rhombohedral NiCo4Ge2 (R-3m, no. 166), +1.5% equibiaxial strain in (0001), other strain components zero / r2SCAN (remark: doubtful) / density of states within about 0.2 eV of the Fermi level 0.689 states/eV per atom / spin polarisation near the Fermi level -24.73 % / largest spin moment on one atom 1.456 μB / energy relative to the unstrained cell 3.458 meV/atom / mean in-plane stress, positive in tension 3.547 GPa
tetragonal KHBr2 (I4/mcm, no. 140) / PBEsol / electron effective mass 0.34 electron masses
monoclinic C2H4O2SSe (Pc, no. 7), at p = 3 GPa / r2SCAN+rVV10+SOC / volume 10.1 Å³ per atom; vs experiment: C2H4O2SSe (Pc) at ambient pressure: volume = 11.87 Å³/atom (173 K, diffraction)
rhombohedral Nb2CSe2 (R-3m, no. 166), under biaxial strain of +2% in the (0001) plane / r2SCAN+D3(BJ) / energy relative to the unstrained cell 12.14 meV/atom / mean in-plane stress, positive in tension 5.600 GPa